We ran PBE on RuCoPtSi6 (space group Imm2) ((100)-plane biaxial strain: +0.75%) and found that its volume is 14.6 Å³ per atom.
When Co3NiSi8 (space group Pm-3m) (uniaxial strain ε = +0.8% along [001]) is calculated with PBE, the volume is 13.0 Å³ per atom.
When BaSnN3 (space group Pm-3m) (at 3 GPa) is calculated with PBE, the volume is 15.4 Å³ per atom.
When Sc4GaAl3N8 (space group Pm) (-2% uniaxial strain along [100]) is calculated with PBEsol, the volume is 9.9 Å³ per atom.
We ran PBE on WMoN2 (space group P3m1) and found that its volume is 11.9 Å³ per atom.
We ran GFN1-xTB (tight binding) on rock-salt TiN (space group Fm-3m) (+2% biaxial strain in the (110) plane) and found that its volume is 9.4 Å³ per atom. Experimentally, unstrained TiN (Fm-3m) has a volume of 9.51 Å³/atom (diffraction).
When CsAuSe (space group Cmcm) (uniaxial strain ε = +3.6% along [100]) is calculated with PBE, the volume is 40.7 Å³ per atom. Experimentally, unstrained CsAuSe (Cmcm) has a volume of 35.34 Å³/atom (diffraction).
We ran PBEsol on Ba2CdB6O12 (space group R-3) and found that its volume is 12.1 Å³ per atom.